Simulation summary

We ran r²SCAN on ordered Sn0.25Si0.25Ge0.5 (P63mc, #186) and found that its average volume per atom is 25 A^3/atom.
When La2 Nb1 O8 Ta1 (P2, #3) is calculated with r²SCAN, the average volume per atom is 14 A^3/atom.
We ran GFN1-xTB (tight binding) on Ge1 Si4 Sn1 (Imm2, #44) and found that its average volume per atom is 24 A^3/atom.
When Ge1 Sb1 Sc1 Te4 (I-4m2, #119) is calculated with LDA, the average volume per atom is 29 A^3/atom.
When CdSiNSb (P3m1) is calculated with r²SCAN, the average volume per atom is 21 A^3/atom.
When TaSbO5 (P2/m) (+1.6% biaxial strain in the (001) plane) is calculated with MACE-MPA-0 (machine-learned potential), the average volume per atom is 15 A^3/atom.
We ran PBEsol on orthorhombic perovskite SrZrO3 (Pnma, #62) and found that its average volume per atom is 14 A^3/atom. When it is measured, the volume is 13.79 Å³/atom (diffraction).
We ran MACE-MPA-0+D3(BJ) (machine-learned potential) on In2GaAlS6 (P-6m2) (at 2 GPa) and found that its average volume per atom is 20 A^3/atom.
We ran PET-OMAD-S (machine-learned potential) on Ba2 O6 Pb1 Zr1 (Fm-3m, #225) and found that its average volume per atom is 15 A^3/atom.
We ran EAM (force field) on Al1 Co1 Mo1 Ti1 (Pmmm, #47) (under biaxial strain of +1.5% in the (010) plane) (remark: doubtful: it relaxed to a cell whose proportions differ from the given one's by over 8%) and found that its average volume per atom is 16 A^3/atom.
When Ge2Sc2S2Te3 (Cm) (at 1.5 GPa) is calculated with r²SCAN, the average volume per atom is 25 A^3/atom.
When CoFe2O4 (Fd-3m) is calculated with PET-OMat-S (machine-learned potential), the average volume per atom is 11 A^3/atom.
When In4 S1 Se1 Te2 (P3m1, #156) (P3m1 chemical order, 12% hetero-pairs) is calculated with PBE+D3(BJ), the average volume per atom is 32 A^3/atom.
When As3 Ga1 In1 Sb1 (P3m1, #156) is calculated with PBE, the average volume per atom is 29 A^3/atom.
We ran r²SCAN on Ta3NbRu4 (Pmmm) (at 6 GPa) and found that its average volume per atom is 16 A^3/atom.
We ran PBEsol on Fe1 Mn2 Pd3 (Pmmm, #47) (remark: not the ground state) and found that its average volume per atom is 14 A^3/atom.